First-principles data

F5 I1 (space group I4mm) | vdW-DF-cx | volume per atom: 18.8 Å^3/atom [observed: F5 I1 (C2/c): volume = 15.91 Å³/atom (diffraction)]
intermetallic RhSn2 (space group I4/mcm), (211)-oriented surface | r²SCAN | electron work function: 4.42 eV
Cs4CdZnO4 (cesium cadmium zinc oxide) (space group P21212) | r²SCAN | formation enthalpy: -1.30 eV atom⁻¹
Pt5Si2 (space group I4/mcm) | r²SCAN | formation enthalpy: -0.59 eV atom⁻¹
Be1 Cs2 O4 Si1 (space group F-43m) | r²SCAN | total magnetic moment per atom: 0.00 μB/atom
WS2 (dopant: Nb, doping density: 10^20.7/cm³, growth: 1000 °C at anion share 0.9) | VASP (PBEsol with hybrid band edges) | log10 p (cm^-3): 20.70 | dopant supersaturation: 0.147 eV
Th (space group Im-3m), (321) surface | r²SCAN | surface energy γ: 1.03 J/m^2
SrB4O7 (space group Pmn21), neutral B vacancy | r²SCAN | total magnetic moment change ΔM upon vacancy formation: 1 Bohr magnetons
SiO2: α-quartz with 1 B added, and 1 O and 1 Si removed, in charge state −1, structure baf008 | Our DFT code (PBEsol) | energy change from the start: -4.18 eV
LiVF6 (lithium vanadium fluoride) (space group R-3) | HSE06 | calculated energy gap: 5.08 eV
AcRhGe (actinium rhodium germanide) (space group P4/nmm), (001)-oriented surface | r²SCAN | electron work function: 2.61 eV
Bi3 Br1 O3 S1 (space group Pmn21) | r2SCAN+D4 | volume per atom: 19.1 Å^3/atom